{"formula": "Se", "sg": "I41/acd", "xc": "DFT-PBE", "magnetic moment per atom [μB/atom]": 0.00}
{"formula": "BiIrS3", "sg": "Pnma", "xc": "r2SCAN+D4", "V/N [Å³ per atom]": 20.1}
{"formula": "TiCl3", "sg": "R-3c", "xc": "rev-vdW-DF2", "V/N [Å³ per atom]": 21.7, "lab value": "TiCl3 (R-3): volume = 24.04 Å³/atom (diffraction)"}
{"formula": "Gd2Pt2Pb", "sg": "P4/mbm", "xc": "DFT-r2SCAN", "G [GPa]": 36, "elastic modulus (E) [GPa]": 97}
{"formula": "TlTaO4", "sg": "Pnc2", "xc": "DFT-HSE06", "E_f [eV per atom]": -1.95}
{"formula": "ordered Rb0.5K1.5S", "sg": "Pn-3m", "xc": "an optimally tuned hybrid with spin-orbit coupling", "calculated bandgap [eV]": 4.61}
{"formula": "BaLa3O4Cl4", "sg": "P4mm", "xc": "DFT-PBE", "V/N [Å³ per atom]": 20.8}
{"formula": "LiInSe2", "sg": "R-3m", "xc": "DFT-r2SCAN", "density ρ [g/cm3]": 5.35, "E_compound − E_competing phases [meV per atom]": 65, "atomization energy per atom [eV per atom]": 3.24, "lab value": "LiInSe2 (orthorhombic, Pna21): density = 4.47 g/cm³"}
{"formula": "As2Se3", "sg": "P-3m1", "xc": "diffusion Monte Carlo on cohesion (with LDA's fixed nodes, against r2SCAN+rVV10)", "ΔE_coh (DMC − DFT) [eV per atom]": -0.23}
{"formula": "half-Heusler LuPdSb", "xc": "DFT-HSE06", "V/N [Å³ per atom]": 22.8}
{"formula": "Li7Lu3Cu2As6", "sg": "P-3m1", "xc": "DFT-HSE06", "calculated bandgap [eV]": 0.38}
{"formula": "Cs2PdCl6", "sg": "Fm-3m", "xc": "DFT-r2SCAN", "V/N [Å³ per atom]": 30.5}
{"formula": "ZrIr2Cu", "sg": "P4/mmm", "xc": "DFT-r2SCAN", "V/N [Å³ per atom]": 15.0}
{"formula": "ZrCoH3", "sg": "Cmcm", "xc": "DFT-r2SCAN", "density ρ [g/cm3]": 6.37, "E_compound − E_competing phases [meV per atom]": -62, "atomization energy per atom [eV per atom]": 3.93, "DOS at the Fermi level [per eV per atom]": 0.20, "lab value": "density = 6.5 g/cm³"}
{"formula": "Ag2SnTe2", "sg": "P-3m1", "xc": "r2SCAN+rVV10", "calculated direct band gap [eV]": 0.47}
{"formula": "YMnPd", "sg": "Imma", "xc": "DFT-r2SCAN", "E_f [eV per atom]": -0.53}